Calculated properties

According to r²SCAN, tetragonal RaPdH3 (I4/mmm) has a cell volume per atom of 14.6 Å^3/atom. At the r2SCAN+rVV10 level, orthorhombic TaCO4 (Cmmm) shows a cell volume per atom of 15.1 Å^3/atom. At the r²SCAN level, hexagonal TiBeP (P-62m) shows a cell volume per atom of 12.0 Å^3/atom. According to r2SCAN+rVV10, Ba2NH (P-3m1) has a cell volume per atom of 22.5 Å^3/atom. Experimentally, Ba2NH (R-3m) has a volume of 23.97 Å³/atom (293 K, diffraction). At the r²SCAN level, vacancy-ordered double perovskite Cs2HfBr6 (Fm-3m) shows a cell volume per atom of 36.7 Å^3/atom. According to GGA-PBEsol, rhombohedral CaAl2O(BO3)2 (R32) has a cell volume per atom of 13.1 Å^3/atom. According to r2SCAN+rVV10, hexagonal KNbSe2 (P63mc) has a cell volume per atom of 22.6 Å^3/atom. As measured, KNbSe2 (P63/mmc) has a volume of 22.34 Å³/atom (diffraction). At the r2SCAN+rVV10 level, rhombohedral AgPb3BiTe5 (R3m) shows a cell volume per atom of 32.2 Å^3/atom. At the vdW-DF3-opt2 level, monoclinic Hg2P2Se6 (C2/m) shows a cell volume per atom of 25.4 Å^3/atom. When Hg2P2Se6 (C2/c) is measured, the volume is 25.06 Å³/atom (diffraction). At the r²SCAN level, cubic LuZrPd2 (Fm-3m) shows a cell volume per atom of 19.3 Å^3/atom. At the r²SCAN level, Nb7B6C3 (Cmmm) shows a cell volume per atom of 10.6 Å^3/atom. As measured, it has a volume of 10.53 Å³/atom (diffraction). At the r²SCAN level, half-Heusler HoAuPb shows a cell volume per atom of 25.7 Å^3/atom. When HoAuPb (F-43m) is measured, the volume is 25.27 Å³/atom (diffraction). According to DFT-LDA, cubic LiSnSb (F-43m) has a cell volume per atom of 22.6 Å^3/atom. According to r²SCAN, orthorhombic Tc6RuRh (Amm2) has a cell volume per atom of 14.0 Å^3/atom. At the r2SCAN+rVV10 level, triclinic YAl2AsSe6 (P1) shows a cell volume per atom of 26.6 Å^3/atom. At the r²SCAN level, monoclinic TaSe3 (P21/m) shows a cell volume per atom of 22.1 Å^3/atom. According to r²SCAN, SrTiSiO5 (C2/c) has a cell volume per atom of 12.2 Å^3/atom. According to r²SCAN, monoclinic RbHTeO3 (Pc) has a cell volume per atom of 18.9 Å^3/atom. According to r2SCAN+rVV10, hexagonal La2Th3Si3C (P63/mcm) has a cell volume per atom of 25.0 Å^3/atom. According to rev-vdW-DF2, rhombohedral Hf2AsS2 (R-3m) has a cell volume per atom of 21.2 Å^3/atom. At the r2SCAN+rVV10 level, trigonal PtBi2 (P-3m1) shows a cell volume per atom of 26.5 Å^3/atom. As measured, PtBi2 (Pa-3) has a volume of 25.09 Å³/atom (diffraction). According to r²SCAN, orthorhombic Ru2Os3AlB4 (Pmmm) has a cell volume per atom of 10.9 Å^3/atom. According to r²SCAN, tetragonal Ta2Se (P4/nmm) has a cell volume per atom of 19.5 Å^3/atom. As measured, it has a volume of 18.67 Å³/atom (diffraction). At the r²SCAN level, tetragonal CaGeH (P4/nmm) shows a cell volume per atom of 17.2 Å^3/atom. At the r²SCAN level, cubic Hg3Se2Cl2 (I213) shows a cell volume per atom of 27.7 Å^3/atom. When it is measured, the volume is 26.56 Å³/atom (diffraction). At the r²SCAN level, monoclinic Na2MgSiS4 (Pc) shows a cell volume per atom of 23.7 Å^3/atom. According to r²SCAN, Na5Li3Nb8O24 (R3) (no spin) has a cell volume per atom of 11.6 Å^3/atom. At the r2SCAN+rVV10 level, monoclinic CaZrNI3 (P21/c) shows a cell volume per atom of 31.9 Å^3/atom. According to GGA-PBE, tetragonal YRh2B2 (I4/mmm) has a cell volume per atom of 13.8 Å^3/atom. According to r²SCAN, RbKTeSe2 (Cmc21) has a cell volume per atom of 34.3 Å^3/atom. At the r²SCAN level, Y2Au2Tl (P4/mbm) shows a cell volume per atom of 23.7 Å^3/atom. According to r2SCAN+rVV10, trigonal Ba4Hg2Te3 (P-3m1) has a cell volume per atom of 39.7 Å^3/atom.